With rev-vdW-DF2, we obtain for WGeSi (I4mm) (remark: doubtful: the average over energy may be far from the value at the Fermi level itself, and can even change the other way) a density of states within about 0.4 eV of the Fermi level of 0.197 states/eV per atom.
Calculations on bismuth substituting for tungsten (Bi_{W}) in niobium tungsten molybdenum selenide NbW2MoSe8 (#187) (Bi doping level: 25%) with DFT-LDA yield a density of states within about 0.4 eV of the Fermi level of 0.310 states/eV per atom.
Calculations on ordered WGe0.5Si1.5 (#65) with PW91 yield a density of states within about 0.4 eV of the Fermi level of 0.163 states/eV per atom.
With SCAN, we obtain for the vanadium molybdenum tungsten oxide VMoW2O10 (#8) a density of states within about 0.4 eV of the Fermi level of 0.208 states/eV per atom, a spin polarisation near the Fermi level of 42.99 % and a largest spin moment on one atom of 1.286 μB.
Calculations on hafnium substituting for titanium (Hf_{Ti}) in CNNbTi (#160) (1/7 substitution) with DFT (PBE) yield a density of states within about 0.4 eV of the Fermi level of 0.335 states/eV per atom.
Calculations on a neutral Si vacancy in PtPd3SiGe3 (Pm) (32-atom cell) with DFT (PBE) yield a density of states within about 0.4 eV of the Fermi level of 0.288 states/eV per atom.
With DFT (PBEsol), we obtain for arsenic substituting for sulfur (As_{S}) in a sheet of PtSSe (As doping level: 12.5%) a density of states within about 0.4 eV of the Fermi level of 0.338 states/eV per atom.
Calculations on a neutral niobium interstitial (Nb_{i}) in tungsten niobium oxide WNbO4 (#187) (periodic cell with 24 atoms) with optB86b-vdW yield a density of states within about 0.4 eV of the Fermi level of 0.241 states/eV per atom.
With DFT (PBE), we obtain for ordered W0.5Mo0.5N (#194) a density of states within about 0.4 eV of the Fermi level of 0.383 states/eV per atom.
With rev-vdW-DF2, we obtain for MoReS2Se2 (#1) (remark: doubtful: the cell's symmetry or starting geometry may have kept it from a lower structure) a density of states within about 0.4 eV of the Fermi level of 0.401 states/eV per atom.
Calculations on germanium substituting for gallium (Ge_{Ga}) (site 3 of 5) in ordered GaP0.2Sb0.8 (#160) (Ge doping level: 6.67%) with DFT-LDA yield a density of states within about 0.4 eV of the Fermi level of 0.125 states/eV per atom.
Calculations on a neutral chromium vacancy (V_{Cr}) in daubréelite (Cr2FeS4) (periodic cell with 28 atoms) with DFT (PBEsol) yield a density of states within about 0.4 eV of the Fermi level of 0.538 states/eV per atom, a spin polarisation near the Fermi level of 59.24 %, a net spin moment of the cell of 2.964 μB and a largest spin moment on one atom of 2.792 μB.
With PBE+D3(BJ), we obtain for Lu substituting for Hf in 1T-HfTe2 (P-3m1) (11.1% Lu) a density of states within about 0.4 eV of the Fermi level of 0.253 states/eV per atom.
Calculations on the nickel cadmium oxide Ni2CdO4 (#88) with DFT (PBE) yield a density of states within about 0.4 eV of the Fermi level of 0.299 states/eV per atom, a spin polarisation near the Fermi level of 62.28 % and a largest spin moment on one atom of 0.726 μB.
With r²SCAN+rVV10, we obtain for cobalt on a lattice site (Co_{Au}) in Au (1/27 substitution) a density of states within about 0.4 eV of the Fermi level of 0.474 states/eV per atom, a spin polarisation near the Fermi level of -33.60 %, a net spin moment of the cell of 2.321 μB and a largest spin moment on one atom of 2.137 μB.
Calculations on LuPd3 (Pm-3m) with DFT (PBEsol) (remark: doubtful) yield a density of states within about 0.4 eV of the Fermi level of 0.493 states/eV per atom.
Calculations on NbWSe2Te2 (P3m1) with r²SCAN+rVV10 yield a density of states within about 0.4 eV of the Fermi level of 0.431 states/eV per atom.
With LAK, we obtain for a neutral oxygen vacancy (V_{O}) (site 2 of 6) in niobium titanium oxide NbTi3O8 (#25) (periodic cell with 24 atoms) a density of states within about 0.4 eV of the Fermi level of 0.383 states/eV per atom.
Calculations on insizwaite (Bi2Pt) with PW91 yield a density of states within about 0.4 eV of the Fermi level of 0.408 states/eV per atom.
With r²SCAN+rVV10, we obtain for Sn2GeSi7 (Cm) a density of states within about 0.4 eV of the Fermi level of 0.076 states/eV per atom.
Calculations on C15 Fe2Hf with PW91 yield a density of states within about 0.4 eV of the Fermi level of 0.814 states/eV per atom, a spin polarisation near the Fermi level of -8.31 % and a largest spin moment on one atom of 1.876 μB.
With DFT (PBE), we obtain for Cr3Si-type Mo3Os a density of states within about 0.4 eV of the Fermi level of 0.970 states/eV per atom.
With DFT (PBEsol), we obtain for a neutral gallium vacancy (V_{Ga}) in ordered In0.5Ga0.5P0.5Sb0.5 (#160) (periodic cell with 28 atoms) a density of states within about 0.4 eV of the Fermi level of 0.174 states/eV per atom.
With DFT (PBEsol), we obtain for Cd substituting for Pd in RuPd2NiGe2 (P-4m2) (1 in 8) a density of states within about 0.4 eV of the Fermi level of 0.601 states/eV per atom.
With DFT (PBEsol), we obtain for a neutral N interstitial in MgHf2N3I (P4/mmm) (28-atom cell) a density of states within about 0.4 eV of the Fermi level of 0.123 states/eV per atom.
With DFT-LDA, we obtain for the barium copper oxide BaCuO3 (#194) a density of states within about 0.4 eV of the Fermi level of 0.770 states/eV per atom and a largest spin moment on one atom of 0.000 μB.
Calculations on yttrium substituting for zirconium (Y_{Zr}) in A15 SnZr3 (1/24 substitution) with DFT (PBEsol) yield a density of states within about 0.4 eV of the Fermi level of 1.232 states/eV per atom.
With r2SCAN meta-GGA, we obtain for beta-Co a density of states within about 0.4 eV of the Fermi level of 0.721 states/eV per atom, a spin polarisation near the Fermi level of -63.52 % and a largest spin moment on one atom of 1.962 μB. Measurements on Co (cubic close-packed (fcc), nanocrystalline, Fm-3m) find an ordered moment of 1.8 μB (film, 21.6 nm, for Co, 300 K, SQUID magnetometry).
With PBE+D3(BJ), we obtain for MoW3Te8 (Pm) a density of states within about 0.4 eV of the Fermi level of 0.316 states/eV per atom.
Calculations on a neutral H interstitial in TaNbCo6 (P-6m2) (24-atom cell) with r²SCAN+rVV10 yield a density of states within about 0.4 eV of the Fermi level of 0.805 states/eV per atom.
Calculations on the titanium cobalt nitride TiCo3N (#221) with DFT (PBEsol) yield a density of states within about 0.4 eV of the Fermi level of 1.043 states/eV per atom, a spin polarisation near the Fermi level of -14.21 % and a largest spin moment on one atom of 0.827 μB.
Calculations on ordered Hf0.6Zr0.4N (#166) with DFT (PBE) yield a density of states within about 0.4 eV of the Fermi level of 0.300 states/eV per atom.